{"formula": "monoclinic H2CdGeO4", "sg": "Pm", "case": "(001) biaxial strain, ε = -0.5%", "xc": "DFT-PBEsol", "mean atomic volume [Å3/atom]": 8.9}
{"formula": "orthorhombic GeSi2", "sg": "Imm2", "xc": "DFT-r2SCAN", "mean atomic volume [Å3/atom]": 20.9}
{"formula": "FeSi-type ruthenium monosilicide", "sg": "P213", "xc": "DFT-PBEsol", "mean atomic volume [Å3/atom]": 12.9}
{"formula": "NaCo5O3F5", "sg": "Cm", "case": "-3% uniaxial strain along [010]", "xc": "SevenNet-0 (machine-learned potential)", "remark": "not the ground state", "mean atomic volume [Å3/atom]": 12.0}
{"formula": "24R-zinc sulphide", "sg": "R3m", "case": "(11-20) biaxial strain, ε = -1.5%", "xc": "DFT-PBE", "mean atomic volume [Å3/atom]": 19.8, "experimental value": "unstrained ZnS (4-layer polytype, P63mc): volume = 19.81 Å³/atom (diffraction)"}
{"formula": "trigonal SiGe", "sg": "P-3m1", "case": "(0001) biaxial strain, ε = +4.5%", "xc": "Tersoff (force field)", "mean atomic volume [Å3/atom]": 22.8}
{"formula": "orthorhombic Hg2TeS", "sg": "Ima2", "xc": "DFT-PBEsol", "mean atomic volume [Å3/atom]": 24.5}
{"formula": "hexagonal Fe5Gd", "sg": "P6/mmm", "xc": "SevenNet-l3i5 (machine-learned potential)", "mean atomic volume [Å3/atom]": 14.6, "experimental value": "volume = 14.36 Å³/atom (diffraction)"}
{"formula": "Te", "sg": "Pm-3m", "xc": "vdW-DF-cx", "mean atomic volume [Å3/atom]": 32.4, "experimental value": "Te (P3221): volume = 33.77 Å³/atom (diffraction)"}
{"formula": "orthorhombic Nb5Hf3C2N6", "sg": "Amm2", "case": "(001) biaxial strain, ε = -1%", "xc": "DFT-PBE", "mean atomic volume [Å3/atom]": 11.2}
{"formula": "tetragonal MoTa", "sg": "I41/amd", "xc": "DFT-PBEsol", "mean atomic volume [Å3/atom]": 16.3}
{"formula": "SbGaN2", "sg": "P3m1", "xc": "SevenNet-l3i5 (machine-learned potential)", "remark": "doubtful: it relaxed to a cell whose proportions differ from the given one's by over 8%", "mean atomic volume [Å3/atom]": 15.1}
{"formula": "NiCoSi4", "sg": "R-3m", "case": "at 1.5 GPa", "xc": "DFT-r2SCAN", "mean atomic volume [Å3/atom]": 12.5}
{"formula": "orthorhombic Ti3NbO8", "sg": "Pmm2", "xc": "DFT-PBE", "mean atomic volume [Å3/atom]": 17.8}
{"formula": "trigonal BiAuTe2", "sg": "P3m1", "xc": "rev-vdW-DF2", "mean atomic volume [Å3/atom]": 37.4}
{"formula": "rhombohedral SnSi4C3Ge2", "sg": "R3m", "case": "under 4.5 GPa", "xc": "DFT-PBEsol", "mean atomic volume [Å3/atom]": 14.7}